Simulation summary

Formula, Symmetry, System, measured, Method, Remark, Result
Hf2ZrSe4Te2, "P-3m1, no. 164", "+1.5% equibiaxial strain in (0001), other strain components zero", -, SCAN+rVV10, -, electronic DOS in a window of about ±0.2 eV centered on the Fermi energy 0.100 states/eV per atom; total energy per atom referenced to zero strain 3.584 meV atom⁻¹; mean in-plane stress (negative in compression) 1.524 GPa
Co8Al, "I4/mmm, no. 139", -, -, PET-OMat-S (machine-learned potential), -, volume 11.1 Å³/atom
MnS2, "Fd-3m, no. 227", -, MnS2 (Pa-3): band gap 2.0 eV (approximate value quoted from Zhou et al.), hybrid DFT (HSE06), doubtful: the gap is so narrow that the bands may be crossed or inverted, calculated Eg 0.13 eV
Ba2In2O5, "C2/m, no. 12", -, -, DFT (r2SCAN), -, formation energy from the elements -2.29 eV per atom
AgLuTe2, R-3m, -, -, r²SCAN0, -, "calculated direct gap Eg,dir 3.524 eV"
AuScSe2, P3m1, -, -, PET-OMAD-S+D3(BJ) (machine-learned potential), -, volume 22.0 Å³/atom
C6H2F4O2, P21/c, +2% biaxial strain in the (010) plane, -, DFT (LDA), -, calculated Eg 3.19 eV
Ga2CrTeO8, "Cmmm, no. 65", -, -, DFT (r2SCAN), -, ρ 6.047 g/cm^3; mean nearest-neighbour distance 1.910 Å; a 6.284 Å; b 6.524 Å; unit-cell edge length c 5.989 Å; avg. NN distance at the Ga site (6 neighbors) 1.977 Å